* Fe2PtPdNi8 (space group #10): EAM (force field) V/N 11.5 Å3/atom
* MnFe2 (space group #164), biaxial ε_∥ = -1.5%, (0001) plane: GGA-PBE strain along the (0001) plane normal 1.091 %
* GaLuO3 (space group #12): SevenNet-0+D3(BJ) (machine-learned potential) lowest optical phonon frequency at Γ (imaginary shown as negative) 41.40 cm^-1
* Pb3CdS4 (space group Pmmm): SevenNet-0 (machine-learned potential) bulk modulus 54 GPa
* PbZnS2 (space group #156): GGA-PBEsol V/N 20.4 Å3/atom
* Cr6CdGe (space group Pm-3), +1.6% biaxial strain in the (001) plane: GGA-PBEsol N(E) within ~0.2 eV of E_F 0.705 states/eV per atom, total energy per atom referenced to zero strain 7.533 meV per atom, average in-plane stress (tensile positive) 6.122 GPa
* Li4SrTe2Br2 (space group #123): GGA-PBE m_e* 0.31 m0
* tetragonal lithium indium oxide, biaxial ε_∥ = +1.2%, (001) plane: PET-MAD-S 1.6 (machine-learned potential) total energy per atom referenced to zero strain 2.175 meV per atom, average in-plane stress (tensile positive) 2.609 GPa
* In2AlN3 (space group #44), -3.6% axial strain in the [001] direction: GGA-PBE computed minimum vertical band gap 0.682 eV
* Al2TeSe (space group R3m): TPSS computed band gap 0.99 eV
* BaSrO2 (space group R-3m): r²SCAN computed minimum vertical band gap 3.031 eV
* HfZr2TiN4 (space group Cm): LDA (remark: doubtful: it includes the strain energy of another functional's geometry) enthalpy of formation -2.05 eV atom⁻¹
* TaAlN2 (space group #174): GGA-PBEsol mass density 9.342 g/cm3, average distance from each atom to its closest neighbor 2.051 angstrom, a 5.104 angstrom, unit-cell parameter c 5.577 angstrom, mean distance between the aluminum site and the 6 closest atoms 2.083 angstrom
* B1 zinc(II) oxide, biaxial ε_∥ = -1%, (001) plane: r2SCAN+D3(BJ)-ATM lowest optical phonon frequency at Γ (imaginary shown as negative) 200.9 cm^-1
* Ba2PCl (space group R-3m), +0.8% uniaxial strain along [11-20]: GGA-PBEsol (remark: doubtful) one-third of the trace of the high-frequency dielectric tensor 5.897, long-wavelength index of refraction (isotropic average) 2.428
* ordered W0.5Mo0.5Te2 (space group #8), under an applied pressure of 2 GPa: PBE+D3(BJ) V/N 23.5 Å3/atom
* PbSiCl6 (space group #149), sheared by +0.75% between the [11-20] and [0001] axes: PBEsol+D3 (remark: doubtful) m_e* 1.61 m0
* hexagonal diamond Si (space group P63/mmc): spline MEAM (force field) V/N 20.1 Å3/atom [observed: Si (Fd-3m): volume = 20.02 Å³/atom (diffraction)]
* zinc-blende gallium(III) phosphide (space group #216): GGA-PBE enthalpy of formation -0.42 eV atom⁻¹ [observed: formation enthalpy = -24.9 kcal/mol (sphalerite, 298 K, from cell with black phosphorus, emf)]
* ZrO2 (zirconium dioxide) (space group #137): LDA (remark: doubtful: it includes the strain energy of another functional's geometry) enthalpy of formation -3.94 eV atom⁻¹ [observed: ZrO2 (monoclinic, P21/c): formation enthalpy = -258.1 kcal/mol]
* cubic silver(I) oxide: LDA V/N 16.6 Å3/atom [observed: volume = 17.50 Å³/atom (diffraction)]
* Cu2CdSnO4 (space group #164), +1.6% (11-20) biaxial strain, out-of-plane dimension fixed: r²SCAN (remark: doubtful: the average over energy may be far from the value at the Fermi level itself, and can even change the other way) N(E) within ~0.2 eV of E_F 0.585 states/eV per atom
* Pb7SnS4Se4 (space group Cmmm), -1.5% biaxial strain in the (100) plane: PET-MAD-S 1.6 (machine-learned potential) V/N 27.4 Å3/atom
* ZrSnO4 (space group #65), biaxial ε_∥ = -2%, (010) plane: GW (G0W0 from LDA) computed band gap 4.28 eV